Calculated properties

We ran SevenNet-l3i5 (machine-learned potential) on F₆PdRb (R-3m, #166) and found that its shear modulus (Hill average) is 5.29 GPa, its Young's modulus (Hill average) is 14.26 GPa, its elastic constant C11 is 30.38 GPa, its elastic constant C12 is 14.94 GPa, its elastic constant C13 is 5.00 GPa and its elastic constant C33 is 31.06 GPa.
We ran PET-MAD-S 1.6+D3(BJ) (machine-learned potential) on HgAl2Po4 (I-4) and found that its shear modulus (Hill average) is 13.74 GPa, its Young's modulus (Hill average) is 35.63 GPa, its elastic constant C11 is 41.64 GPa, its elastic constant C12 is 19.78 GPa, its elastic constant C13 is 25.41 GPa and its elastic constant C33 is 39.24 GPa.
We ran MACE-MPA-0 (machine-learned potential) on CrMg₃O₆ (R3, #146) (in the Mg₃MoO₆ lattice) and found that its shear modulus (Hill average) is 38.92 GPa, its Young's modulus (Hill average) is 103.5 GPa, its elastic constant C11 is 177.3 GPa, its elastic constant C12 is 81.15 GPa, its elastic constant C13 is 52.70 GPa and its elastic constant C33 is 188.1 GPa.
We ran PBEsol on Fr4MgP2 (R-3m) and found that its shear modulus (Hill average) is 5.59 GPa, its Young's modulus (Hill average) is 14.62 GPa, its elastic constant C11 is 21.57 GPa, its elastic constant C12 is 8.49 GPa, its elastic constant C13 is 6.32 GPa and its elastic constant C33 is 29.36 GPa.
We ran r2SCAN on Sr₃Tl (P4/mmm, #123) (in the Sr₃Al lattice) and found that its shear modulus (Hill average) is 12.19 GPa, its Young's modulus (Hill average) is 30.54 GPa, its elastic constant C11 is 40.90 GPa, its elastic constant C12 is 7.51 GPa, its elastic constant C13 is 15.33 GPa and its elastic constant C33 is 28.03 GPa.
We ran MACE-MPA-0 (machine-learned potential) on AuC₂Pd₅ (C2, #5) and found that its shear modulus (Hill average) is 29.41 GPa, its Young's modulus (Hill average) is 81.94 GPa, its Poisson's ratio (Hill average) is 0.393, its longitudinal speed of sound in a polycrystal is 3.844 km/s, its transverse speed of sound in a polycrystal is 1.614 km/s and its elastic Debye temperature is 226.3 K.
When Ag₂HgSc₃ (P4/mmm, #123) is calculated with PET-OMat-S (machine-learned potential), the shear modulus (Hill average) is 30.07 GPa, the Young's modulus (Hill average) is 79.80 GPa, the elastic constant C11 is 101.5 GPa, the elastic constant C12 is 64.91 GPa, the elastic constant C13 is 64.89 GPa and the elastic constant C33 is 98.73 GPa.
When In₄Se₇Sn (P-3m1, #164) is calculated with rev-vdW-DF2, the shear modulus (Hill average) is 17.61 GPa, the Young's modulus (Hill average) is 45.79 GPa, the elastic constant C11 is 83.88 GPa, the elastic constant C12 is 35.39 GPa, the elastic constant C13 is 22.94 GPa and the elastic constant C33 is 40.96 GPa.
We ran PBEsol on BiCsGeI₆ (P312, #149) and found that its shear modulus (Hill average) is 3.15 GPa, its Young's modulus (Hill average) is 8.51 GPa, its elastic constant C11 is 17.24 GPa, its elastic constant C12 is 9.17 GPa and its elastic constant C13 is 7.93 GPa.
We ran EAM (force field) on Co₃Pd₂ (P4/mmm, #123) and found that its shear modulus (Hill average) is 61.73 GPa, its Young's modulus (Hill average) is 166.9 GPa, its elastic constant C11 is 286.3 GPa, its elastic constant C12 is 114.9 GPa, its elastic constant C13 is 168.3 GPa and its elastic constant C33 is 215.9 GPa.
We ran PBEsol on BaSn3S4 (Cmmm) (on the lattice of BaPb3S4) and found that its shear modulus (Hill average) is 25.29 GPa, its Young's modulus (Hill average) is 64.03 GPa, its Poisson's ratio (Hill average) is 0.266, its longitudinal speed of sound in a polycrystal is 4.090 km/s, its transverse speed of sound in a polycrystal is 2.308 km/s and its elastic Debye temperature is 254.2 K.
We ran PET-OMAD-S (machine-learned potential) on rock salt tantalum carbide and found that its shear modulus (Hill average) is 156.3 GPa, its Young's modulus (Hill average) is 400.9 GPa, its elastic constant C11 is 663.2 GPa, its elastic constant C12 is 129.3 GPa, its elastic constant C44 is 107.5 GPa and its Poisson's ratio (Hill average) is 0.282. Measurements on it find a shear modulus of 216 GPa (room-temperature experiment of Brown et al. 1966), a Young's modulus of 560 GPa, a C11 of 595 GPa (B1, single crystal, ultrasonics), a C12 of 150 GPa (B1, single crystal, neutron data), a C44 of 190 GPa (B1, single crystal, neutron data) and a Poisson's ratio of 0.24 (face centered cubic).